DFT results

Crystal  Space group  Case  Theory  Remark  Result  experiment
tungsten  -  -4.5% biaxial strain in the (001) plane  GFN1-xTB (tight binding)  -  elastic strain energy 92.13 meV atom⁻¹; average in-plane stress (tensile positive) -18.21 GPa  -
MoSSe  P63mc  +2.25% biaxial strain in the (0001) plane  LDA  -  calculated direct gap E$_g$,dir 1.420 eV  -
Li$_2$PBiO$_6$  R3, #146  -  B3LYP  -  calculated direct gap E$_g$,dir 3.309 eV  -
CsPbBr$_2$Cl  P4/mmm, #123  -2% biaxial strain in the (110) plane  LDA  -  elastic strain energy 3.972 meV atom⁻¹; average in-plane stress (tensile positive) -0.890 GPa  -
MgCdAlGa$_3$O$_8$  R3m, #160  -  PBEsol  -  calculated E$_{gap}$ 2.54 eV  -
CoNiGeSi  P2$_1$, #4  -1.5% biaxial strain in the (010) plane  PBEsol  -  lattice parameter a 4.444 Å; lattice constant b 4.607 Å; lattice parameter c 4.456 Å; crystal density 7.947 g/cm3; nearest-neighbor distance averaged over all atoms 2.330 Å; minimum distance from Si to its nearest neighbors 2.303 Å  -
InBP$_2$  R3m, #160  +2.4% biaxial strain in the (0001) plane  PBEsol  -  strain perpendicular to the (0001) plane -1.071 %  -
cubic CsO$_4$Cl  F$\bar{4}$3m, #216  -  PET-OMat-S (machine-learned potential)  -  atomic volume 22.1 Å³ per atom  volume 21.01 Å³/atom (diffraction)
Ni2Pd2Si3Ge  Pm  on the lattice of Pt2Pd2Si3Ge  MS2  -  near-Fermi-level density of states (DOS, window half-width ≈ 0.2 eV) 0.330 states/eV per atom  -
NaLaPb$_2$O$_6$  P4/mmm, #123  -  MACE-MPA-0 (machine-learned potential)  without LO-TO splitting  ω$_{max}$(Γ) 600 cm-1  -
matlockite PbFCl  -  -1.5% uniaxial strain along [001]  PBE  -  elastic strain energy 0.418 meV atom⁻¹; σ (uniaxial, tension positive) -0.474 GPa  -
Ti$_2$SnO$_6$  C2, #5  +2% biaxial strain in the (001) plane  PBE0  -  calculated E$_{gap}$ 6.06 eV  -
Pd$_3$Te  Fm$\bar{3}$m, #225  -  LDA  -  atomic volume 15.9 Å³ per atom  -
Ti$_3$VO$_8$  C2/m, #12  -  SCAN  doubtful: it includes the strain energy of another functional's geometry  ΔH$_f$ -3.21 eV atom⁻¹  -
austenitic Ni$_2$MnGa  -  -  PBE  -  atomic volume 12.2 Å³ per atom  -
BaAl$_2$HfO$_6$  P2$_1$/m, #11  -  PBEsol  -  atomic volume 13.7 Å³ per atom  -